{"compound": "scheelite-type PbWO4 (001) surface", "space_group": "I4_1/a, no. 88", "system": "8.9 Å film", "method": "PBE", "ionisation energy [eV]": 6.81}
{"compound": "alpha-SnSe", "space_group": "Pnma, no. 62", "system": "atomically thin sheet, 3 layers", "method": "rev-vdW-DF2", "ionisation energy [eV]": 4.56, "expt.": "SnSe (orthorhombic (GeS-type, Pnma)): ionisation energy = 4.92 eV ((100) face, XPS secondary cut-off)"}
{"compound": "theta-Al2O3 (100) surface", "system": "11.6 Å film", "method": "revPBE", "ionisation energy [eV]": 6.81}
{"compound": "Li2HfO3 (lithium hafnium oxide)", "space_group": "C2/c, no. 15", "system": "(010)-oriented surface, 8.9 Å film", "method": "PBEsol", "ionisation energy [eV]": 5.55}
{"compound": "CuPt-ordered Ga0.5Al0.5As (11-20) surface", "system": "4.1 Å film", "method": "MS2", "ionisation energy [eV]": 5.67}
{"compound": "Hf2PS2Cl", "space_group": "Pm", "system": "sheet, 1 layer", "method": "PBE+D3(BJ)", "remark": "doubtful", "ionisation energy [eV]": 5.37}
{"compound": "PtPdSe4", "space_group": "P21/c", "system": "(001) surface, 11.8 Å film", "method": "PBE", "ionisation energy [eV]": 4.59}
{"compound": "MgHfN2 (magnesium hafnium nitride)", "space_group": "I-42d, no. 122", "system": "(110)-oriented surface, 8.6 Å film", "method": "PBE", "ionisation energy [eV]": 3.93}
{"compound": "SnPb3O4 (tin lead oxide)", "system": "atomically thin sheet", "method": "r2SCAN+rVV10", "remark": "doubtful", "ionisation energy [eV]": 5.26}
{"compound": "CdZnTe2", "space_group": "R3m", "system": "(11-20) surface, 6.8 Å film", "method": "HSE06@PBE", "ionisation energy [eV]": 5.74}
{"compound": "SiO2", "system": "(010)-oriented film, about 9 Å thick", "method": "HSE06", "ionisation energy [eV]": 7.71}
{"compound": "HCdOCl (11-20) surface", "space_group": "P6_3mc, no. 186", "system": "5.5 Å film", "method": "HSE06@PBE", "ionisation energy [eV]": 8.49}